{"compound": "monoclinic Rb₂Ra₂S₂O", "space_group": "Cm, #8", "method": "HSE06", "formation energy [eV/atom]": -1.6}
{"compound": "tetragonal Ba₃GaO₅", "space_group": "I4/mcm, #140", "method": "MACE-MPA-0 (machine-learned potential)", "formation energy [eV/atom]": -2.4}
{"compound": "Zr2CrZn3", "space_group": "R-3m", "method": "r2SCAN", "magnetic moment [μB/atom]": 0.0}
{"compound": "monoclinic ordered SrZr₀.₅Ti₀.₅O₃", "space_group": "C2/m, #12", "system": "+1.6% isotropic strain within the (001) plane", "method": "HSE06", "computed smallest direct gap [eV]": 4.113}
{"compound": "RbBaHgAs", "space_group": "F-43m", "method": "PET-OMAD-S (machine-learned potential)", "shear modulus (Hill average) [GPa]": 15.78, "Young's modulus (Hill average) [GPa]": 39.61, "elastic constant C11 [GPa]": 44.88, "elastic constant C12 [GPa]": 17.99, "elastic constant C44 [GPa]": 17.56, "Poisson's ratio (Hill average)": 0.255}
{"compound": "cubic CaSiO3 perovskite", "space_group": "Pm-3m", "method": "optPBE-vdW", "lowest optical phonon at the zone centre (negative if imaginary) [cm⁻¹]": 221.4}
{"compound": "wurtz-stannite Ag₂CdSiS₄", "system": "+0.8% isotropic strain within the (010) plane", "method": "PBEsol+D3", "energy relative to the unstrained cell [meV/atom]": 0.640, "mean in-plane stress, positive in tension [GPa]": 0.600}
{"compound": "rhombohedral calcium carbodiimide", "space_group": "R3̄m, #166", "method": "r2SCAN", "volume [Å³/atom]": 15, "measured": "volume 14.54 Å³/atom (diffraction)"}
{"compound": "SrIrNiP2", "space_group": "I-4m2", "system": "on the lattice of CaIrNiP2", "method": "r2SCAN", "resistivity from phonons at 300 K (in the basal plane) [μΩ cm]": 78.79, "resistivity from phonons at 300 K (along c) [μΩ cm]": 36.59, "electron-phonon coupling constant λ": 0.700, "electrons' mean free path at 300 K [nm]": 3.931}
{"compound": "trigonal ordered In₀.₁₂₅Sc₀.₁₂₅Al₀.₇₅N", "space_group": "P3m1, #156", "method": "HSE06", "computed band gap [eV]": 2.6}
{"compound": "monoclinic yttrium selenide fluoride", "space_group": "C2/m, #12", "method": "r2SCAN+D3(BJ)-ATM", "mean electronic relative permittivity": 5.035, "long-wavelength refractive index (mean over directions)": 2.244}
{"compound": "tetragonal CaLa₂SbN", "space_group": "P4/mmm, #123", "method": "PBEsol", "lowest optical phonon at the zone centre (negative if imaginary) [cm⁻¹]": 89.63}